Cs3Sb2I9 (P-3m1) / optB88-vdW / lattice constant a 8.425 Å / lattice constant c 10.421 Å [lab value: a = 8.42, c = 10.386 Å]